{"formula": "Ag2SnTe2S", "sg": "Cc", "xc": "r2SCAN", "cell volume per atom [A^3/atom]": 30.3}
{"formula": "Hf2MoO6", "sg": "P21/c", "case": "no spin", "xc": "r²SCAN+rVV10", "cell volume per atom [A^3/atom]": 11.9}
{"formula": "Ti4SiN2", "sg": "P63/mmc", "xc": "r2SCAN", "cell volume per atom [A^3/atom]": 12.4}
{"formula": "Y3CuSiSe7", "sg": "P6_3", "xc": "HSE06", "cell volume per atom [A^3/atom]": 23.0}
{"formula": "Ge(TeO3)2", "sg": "P21/c", "lab value": "volume = 14.81 Å³/atom (293 K, diffraction)", "xc": "r2SCAN", "cell volume per atom [A^3/atom]": 15.3}
{"formula": "Al4SnO7", "sg": "C2/c", "xc": "r²SCAN+rVV10", "cell volume per atom [A^3/atom]": 12.9}
{"formula": "orthorhombic Sr2Ge", "sg": "Pnma", "lab value": "volume = 33.67 Å³/atom (diffraction)", "xc": "r2SCAN", "cell volume per atom [A^3/atom]": 33.6}
{"formula": "Gd2GaSn", "sg": "Amm2", "xc": "r2SCAN", "cell volume per atom [A^3/atom]": 26.4}
{"formula": "Mo3Co3C", "sg": "Fd-3m", "xc": "r2SCAN", "cell volume per atom [A^3/atom]": 12.1}
{"formula": "BaCaSn", "sg": "Pnma", "xc": "r²SCAN+rVV10", "cell volume per atom [A^3/atom]": 37.5}
{"formula": "ordered CdTe0.25Se0.5S0.25", "sg": "I-42m", "xc": "r2SCAN", "cell volume per atom [A^3/atom]": 29.3}
{"formula": "Ga10Ge2O19", "sg": "Cmc2_1", "xc": "HSE06", "cell volume per atom [A^3/atom]": 12.3}